## monoclinic AlGaInN3 [Cm], ε_biax = -1.5% in the (001) plane
PBE0@PBE results
theoretical smallest direct gap: 3.158 eV

## orthorhombic ordered Hf0.5Zr0.5O2 [Cmmm]
GGA-PBEsol results
theoretical smallest direct gap: 3.614 eV

## Bi3Sb3SeS2Te6, two-dimensional crystal
GLLB-SC results
theoretical smallest direct gap: 1.608 eV

## cubic SnPdCe [F-43m]
HSE results
theoretical smallest direct gap: 0.752 eV

## monoclinic ordered Ge1.5Si1.5N4 [C2], ε_biax = -0.8% in the (001) plane
PBE+D3(BJ) results
theoretical smallest direct gap: 3.189 eV

## monoclinic ordered SnS1.75Se0.25 [Pm], +3% uniaxial deformation along [100], cell otherwise fixed
HSE06@PBE results
theoretical smallest direct gap: 1.673 eV

## Na3Ag2F5 [Immm]
SCAN results
theoretical smallest direct gap: 1.769 eV

## orthorhombic ZrHfSi2O8 [C222]
GGA-PBE results
theoretical smallest direct gap: 3.568 eV

## rhombohedral TlBiSe2 [R-3m]
RPBE results
theoretical smallest direct gap: 0.554 eV

## Tl2SnTe3 [C2/m]
HSE06@PBE results
remark: doubtful: the step to a band edge, which was taken from another method's bands, may not hold here
theoretical smallest direct gap: 0.490 eV

## rutile HfO2 [P42/mnm], at 3 GPa
GW (G₀W₀@PBE) results
theoretical smallest direct gap: 5.506 eV
experiment: HfO2 (monoclinic, P21/c) at ambient pressure: smallest direct gap 5.61 eV (powder, 300 K, diffuse reflectance)

## Sr2HfO4 [I4/mmm], on the lattice of Sr2TiO4
optB88-vdW results
theoretical smallest direct gap: 4.280 eV

## AuAlTi2O6 [Pmm2]
LDA+U results
theoretical smallest direct gap: 1.460 eV

## orthorhombic Cd2MgS3 [Immm]
LAK results
theoretical smallest direct gap: 1.657 eV

## tetragonal BiMgK [P4/nmm]
PBE0@PBE results
theoretical smallest direct gap: 1.636 eV
experiment: band gap 0.02 eV (single crystal, 5.2 K, scanning tunnelling spectroscopy)

## Se2S [C2], -3% biaxial strain in the (001) plane, other dimensions held
DFT-LDA results
theoretical smallest direct gap: 0.480 eV

## tetragonal aluminium tantalate (AlTaO4) [I-4m2], ε_biax = -3% in the (001) plane
GW (G₀W₀@PBE) results
theoretical smallest direct gap: 4.045 eV

## rhombohedral InAlSc8N10 [R-3m], under an applied pressure of 6 GPa
DFT-LDA results
theoretical smallest direct gap: 1.016 eV

## orthorhombic Ga2B2N3As [Pmm2]
rVV10 results
theoretical smallest direct gap: 1.116 eV

## tetragonal lanthanum oxide chloride
HSE results
theoretical smallest direct gap: 5.775 eV

## BiSbSeTe2, sheet
HSE06@PBE results
theoretical smallest direct gap: 1.238 eV

## Li2TaNbO6 [R-3], +3% uniaxial strain along [11-20]
HSE06@PBE results
theoretical smallest direct gap: 4.808 eV

## gallium monosulfide (GaS), two-dimensional crystal, in the GaSe lattice
GGA-PBE results
theoretical smallest direct gap: 1.761 eV

## orthorhombic HgSrPBr [Pmm2], uniaxial strain ε = +2% along [001]
r²SCAN results
theoretical smallest direct gap: 1.183 eV

## tetragonal ordered W0.5Mo0.5O3 [P4cc], ε_biax = -2% in the (110) plane
GGA-PBEsol results
theoretical smallest direct gap: 0.893 eV

## InAlN2 [P3m1]
DFT-LDA results
theoretical smallest direct gap: 1.023 eV
experiment: Al0.5In0.5N (alloy, wurtzite, P63mc): optical gap 2.56 eV (film, sputtered on sapphire, degenerate n-type 10^20-10^21 cm-3, Burstein-Moss shifted)

## monoclinic ZrSn2SiGe4 [Pm]
HSE results
theoretical smallest direct gap: 0.659 eV

## ilmenite-type MnGeO3 [R-3]
PBE+U results
theoretical smallest direct gap: 2.036 eV

## rhombohedral ordered Ge2.5Si0.5N4 [R-3m], ε_biax = +2.25% in the (11-20) plane
GGA-PBE results
theoretical smallest direct gap: 1.528 eV

## monoclinic AlY3O6 [Cm], ε_biax = +2.4% in the (001) plane
GGA-PBEsol results
theoretical smallest direct gap: 3.774 eV

## rutile stannic oxide [P4_2/mnm]
HSE06@PBE results
theoretical smallest direct gap: 2.338 eV
experiment: band gap 3.5 eV (approximate)

## monoclinic AlBN2 [C2/m]
DFT-LDA results
theoretical smallest direct gap: 3.051 eV